First-principles data

HSE03 run on HgAlSBr [P3m1] finished: computed VBM–CBM gap = 1.71 eV
WC run on MgCa3AsSe2Cl [Immm] finished: computed VBM–CBM gap = 1.35 eV
LDA+SOC run on Pd2Se2IBr3 [Pm], keeping the Pd2Te2IBr3 lattice (remark: doubtful: the gap is so narrow that the bands may be crossed or inverted) finished: computed VBM–CBM gap = 0.10 eV
DFT (LDA) run on Mo2YLaN6 [Pm] finished: computed VBM–CBM gap = 1.16 eV
DFT-HSE06 run on AuKSe [Pnma] finished: computed VBM–CBM gap = 2.79 eV
vdW-DF-cx run on Al3P2Sb [P-4m2] finished: computed VBM–CBM gap = 0.65 eV
HISS run on NbTi2ZrGe2 [P4mm] finished: computed VBM–CBM gap = 0.00 eV
DFT-HSE06 run on B20 RuGe (remark: doubtful) finished: computed VBM–CBM gap = 0.56 eV; vs measured: band gap 0.15 eV (B20 cubic, ceramic, electrical resistivity)
GW (G₀W₀@r²SCAN) run on GaIn2P3 [I-4m2] finished: computed VBM–CBM gap = 1.66 eV
DFT (LDA) run on CoYLa [Immm] finished: computed VBM–CBM gap = 0.00 eV
SCAN run on ordered Si0.5Ge0.5 [P-3m1] finished: computed VBM–CBM gap = 0.34 eV; vs measured: Si0.5Ge0.5 (alloy, amorphous): optical gap 1.45 eV (film, hydrogenated a-Si,Ge:H, about 50 at.% Ge, glow discharge, Tauc plot)
DFT-HSE06 run on IrPb [P63/mmc] finished: computed VBM–CBM gap = 0.00 eV
OFR2 run on Mg2SO [Cmmm], applied [010]–[100] shear of +5.4% finished: computed VBM–CBM gap = 2.38 eV
EV93 run on Mn3Ge [I4/mmm], -1% biaxial strain in the (100) plane (remark: not the ground state) finished: computed VBM–CBM gap = 0.00 eV; vs measured: unstrained Mn3Ge (phase not stated): band gap 0 eV (a metal, no gap)
HSEsol run on iridium, -1.6% (111) biaxial strain finished: computed VBM–CBM gap = 0.00 eV; vs measured: unstrained Ir (Fm-3m): band gap 0 eV (a metal, no gap)
DFT-HSE06 run on zinc orthovanadate [P-1] finished: computed VBM–CBM gap = 4.26 eV; vs measured: Zn3V2O8 (Cmce): band gap 2.96 eV (powder, UV-vis absorption edge with integrating sphere)
DFT-HSE06 run on GaNb [Cmcm], -1% (010) biaxial strain finished: computed VBM–CBM gap = 0.00 eV
PBEsol+SOC run on Zn2Ti3Si [P4/mmm] finished: computed VBM–CBM gap = 0.00 eV
B1WC run on In2SnTe3S2 [P1] finished: computed VBM–CBM gap = 1.38 eV
rVV10 run on CdHg4SeTe4 [R3m], applied [11-20]–[0001] shear of +2.4% finished: computed VBM–CBM gap = 0.00 eV
DFT-PBEsol run on InB4NAs4 [R3m], -1.2% (10-10) biaxial strain finished: computed VBM–CBM gap = 0.27 eV
DFT-PBEsol run on PdCaSb2O6 [R3], keeping the CaPdBi2O6 lattice finished: computed VBM–CBM gap = 0.86 eV
HISS run on gadolinium scandate [Pnma], under uniaxial strain of -3% in the [001] direction finished: computed VBM–CBM gap = 7.12 eV
DFT (LDA) run on ordered Ba0.5Sr0.5Zn2 [Imm2] finished: computed VBM–CBM gap = 0.00 eV
DFT-HSE06 run on Sr3MgN [Pm-3m] finished: computed VBM–CBM gap = 0.00 eV
DFT-HSE06 run on GaAlW2S8 [Cm], applied [010]–[100] shear of +6.75% finished: computed VBM–CBM gap = 0.49 eV
vdW-DF3-opt1 run on antimony selenide [P-3m1] finished: computed VBM–CBM gap = 0.00 eV; vs measured: Sb2Se3 (phase not stated): band gap 1.2 eV (direct, approximate)
MS-B86bl run on Sr2GeO4 [P21/m] finished: computed VBM–CBM gap = 4.05 eV
DFT-PBEsol run on L21 FeCo2Si finished: computed VBM–CBM gap = 0.00 eV
HSE06+D3(BJ) run on PtSn2S4Se2 [C2/m], +0.5% (100) biaxial strain finished: computed VBM–CBM gap = 1.12 eV
DFT-HSE06 run on In5NP3As [Imm2] finished: computed VBM–CBM gap = 0.55 eV
DD-RSH-CAM run on Mg4Hg2Te3S3 [P1] finished: computed VBM–CBM gap = 2.17 eV